Calculated properties

Within r2SCAN+rVV10, MgHgTeSe (space group R3m) is found to have a formation enthalpy of -0.72 eV/atom.

Li2PbGeS4 (space group I-42m) was studied in r2SCAN+rVV10, where its ρ equals 4.25 g cm⁻³, its energy above the lowest-energy combination of other phases equals -20 meV/atom and its atomisation energy per atom equals 3.80 eV/atom. As measured, Li2PbGeS4 (I-42m) has a density of 4.244 g/cm³ (tetragonal, 173 K, calculated from X-ray cell).

Within DFT (r2SCAN), tetragonal Al₂MgGeN₄ (space group I4̄2m) is found to have a maximum directional lattice thermal conductivity at 300 K from the Boltzmann transport equation with r2SCAN of 93.57 W m-1 K-1.

BiInSe3 (space group R3m) (temperature: 600, bands: hse06, doping: 19) was studied in Boltzmann transport at a constant relaxation time (r2SCAN's bands fitted to HSE06's, with spin-orbit coupling), where its Seebeck coefficient at 600 K and an electron concentration of 10¹⁹ cm⁻³ in the constant relaxation time approximation equals -233 μV/K, its conductivity mass of electrons (n = 10¹⁹ cm⁻³, T = 600 K) equals 0.34 m₀, its complexity factor at 600 K under 10¹⁹ cm⁻³ electron doping equals 0.8, its n-type PF_max (600 K, τ = 10 fs) equals 7.6 μW/(cm K²), its maximum n-type power factor along the best axis at 600 K (τ = 10 fs) equals 18.4 μW/(cm K²) and its ratio of the maximum n-type power factor along the best axis to the worst-axis power factor at the same carrier concentration and 600 K equals 1.0.

double perovskite CuSr₂TeO₆ was studied in r2SCAN+U, where its min. optical phonon freq. (Γ point) equals 91 cm-1.

Within DFT (r2SCAN), Sc5GeS4 (space group I4/m) is found to have a bulk elastic modulus of 98 GPa.

rhombohedral AlZnPS (space group R3m) was studied in DFT (r2SCAN), where its shear modulus μ equals 44 GPa and its Young's modulus equals 112 GPa.

AuTl3Bi (space group P42/mnm) (gap: HSE06) was studied in an index that was given by hand (remark: with an index that was given by hand), where its reticle-induced offset in best focus between two pitches equals 17.0 nm, its thickness giving an optical density (OD) of 3 at a wavelength of 193 nm equals 83 nm, its dense-line contrast of the mask equals 94.8 %, its film n at 193 nm equals 0.79 and its optical constant k of the film at 193 nm equals 1.39.

Within r2SCAN+U, trigonal CrScTeO₆ (space group P3̄1c) is found to have a formation enthalpy of -2.33 eV/atom.

Within hybrid DFT (HSE06), tetragonal SnMnTl₂Te₄ (space group I4̄2m) is found to have a calculated band-gap energy of 0.91 eV.

SrCa2O3 (space group P-3m1) was studied in r2SCAN0, where its calculated min. direct gap equals 6.40 eV, its ρ equals 4.06 g cm⁻³ and its energy above the lowest-energy combination of other phases equals 25 meV/atom.

monoclinic Al₂CaO₄ (space group P2₁) was studied in r2SCAN+rVV10, where its volume equals 12.6 Å3/atom. When Al2CaO4 (P21/c) is measured, the volume is 12.76 Å³/atom (diffraction).

tetragonal Bi₂ZnSr (space group I4/mmm) was studied in DFT (PBEsol), where its bulk elastic modulus equals 37 GPa.

orthorhombic Ag₂BaTe₂ (space group Pnma) was studied in HSE06+D3, where its volume equals 28.3 Å3/atom.

Within vdW-DF-cx, Ta3Te2 (space group I4/mmm) is found to have a ρ of 12.11 g cm⁻³, an energy above the lowest-energy combination of other phases of 1 meV/atom and a density of states at the Fermi energy of 0.48 per eV per atom.

Within r2SCAN+D4, orthorhombic GeSe is found to have a maximum directional lattice thermal conductivity at 300 K from the Boltzmann transport equation with r2SCAN of 9.37 W m-1 K-1.

Within r2SCAN+rVV10, Sr3InP3 (space group Pnma) is found to have an energy of the next band above the CBM at the same k-point, relative to the CBM of 0.19 eV, a minimum VB1–VB2 splitting over states near the VBM of 0.03 eV, a minimum eigenvalue of the hole effective-mass tensor of 0.29 m₀, a largest principal effective mass of holes of 1.83 m₀, an energy separation between the VBM and the opposite-spin valence band edge of 0.00 eV and an energy separation between the highest and second-highest valence bands at the VBM k-point of 0.09 eV.

The (010) facet of monoclinic BiCaO₃ (space group P2₁/c) was studied in r2SCAN+rVV10, where its surface energy γ equals 0.96 J/m².

ZnSe (space group Fm-3m) was studied in DFT (r2SCAN), where its bulk elastic modulus equals 81 GPa. Measurements on ZnSe (F-43m) find a bulk modulus of 64 GPa.

monoclinic ordered Cs₁.₅Na₀.₅S (space group P2₁/m) (temperature: 300) was studied in r2SCAN+rVV10, where its r2SCAN BTE lattice thermal conductivity along c at 300 K equals 0.68 W m-1 K-1.

ZnCrTi(PO4)3 (space group R3c) was studied in r2SCAN+U, where its formation enthalpy equals -2.56 eV/atom.

Within r2SCAN+rVV10, orthorhombic Sn₃RbAs₃ (space group Pnma) is found to have a maximum directional lattice thermal conductivity at 300 K from the Boltzmann transport equation with r2SCAN of 3.49 W m-1 K-1.

Within DD-RSH-CAM with spin-orbit coupling, orthorhombic GaLiS₂ is found to have a calculated band-gap energy of 5.10 eV. When it is measured, the band gap is 3.93 eV (300 K, optical absorption).

AlAs was studied in DFT (r2SCAN), where its static relative permittivity equals 10.2. In experiments on AlAs (F-43m), the static permittivity is 10.1 (zincblende, 300 K).